## tetragonal LuYO2I2 (space group #99)
rev-vdW-DF2 results
average volume per atom: 23.1 Å^3/atom

## trigonal Cr2Nb2Si2N7 (space group #164)
DFT (r2SCAN) results
average volume per atom: 10.2 Å^3/atom

## A15 Zr3Hg
DFT (r2SCAN) results
average volume per atom: 21.8 Å^3/atom
measured: volume = 21.48 Å³/atom (diffraction)

## tetragonal ReF4 (rhenium fluoride) (space group #136)
r2SCAN+rVV10 results
average volume per atom: 12.9 Å^3/atom

## Bi2RuOsO8 (space group P-1)
DFT (r2SCAN) results
average volume per atom: 12.5 Å^3/atom

## Er11Au3 (space group P21/m)
DFT (r2SCAN) results
average volume per atom: 27.0 Å^3/atom

## orthorhombic MgSi4B2 (space group #63)
DFT-PBE results
average volume per atom: 14.4 Å^3/atom

## tetragonal intermetallic YPd2Ga2 (space group #139)
DFT (r2SCAN) results
average volume per atom: 18.2 Å^3/atom

## tetragonal intermetallic Li2Sc4InAl (space group #123)
DFT-PBE results
average volume per atom: 20.8 Å^3/atom

## rhombohedral NiSc2TiO6 (nickel scandium titanium oxide) (space group #146)
r2SCAN+U results
average volume per atom: 10.9 Å^3/atom

## orthorhombic intermetallic GdPtAg (space group #62)
DFT (r2SCAN) results
average volume per atom: 20.9 Å^3/atom

## TlYI4 (space group Pbcn)
DFT (r2SCAN) results
average volume per atom: 47.7 Å^3/atom

## hexagonal LaRhP (lanthanum rhodium phosphide) (space group #194)
DFT (r2SCAN) results
average volume per atom: 20.7 Å^3/atom

## Tl3SbS4 (space group I-43m)
r2SCAN+rVV10 results
average volume per atom: 28.2 Å^3/atom
measured: Tl3SbS4 (P1): volume = 27.74 Å³/atom (diffraction)

## monoclinic Mn2FeCl6 (manganese iron chloride) (space group #12)
r2SCAN+U+rVV10 results
average volume per atom: 22.4 Å^3/atom

## trigonal Ba3AgCoFeO8 (space group #156)
r2SCAN+U results
average volume per atom: 15.6 Å^3/atom